crystal; space group; case; method; result; expt.
corundum-type In2O3; No. 167; -; DFT-PBEsol; "lattice constant a 5.507 Å; lattice constant c 14.52 Å; density 7.254 g/cm³; mean distance to the nearest neighbour 2.129 Å; shortest distance between two atoms 2.129 Å"; a = 5.483, c = 14.493 Å (powder XRD), density 7.311 g/cm³ (hexagonal)
orthorhombic Ni2Si; -; (100) facet, 10.0 Å thin film; DFT-PBE; "mean distance to the nearest neighbour 2.312 Å; distance between the film's outermost nuclei 9.190 Å; shortest distance between two atoms 2.276 Å"; -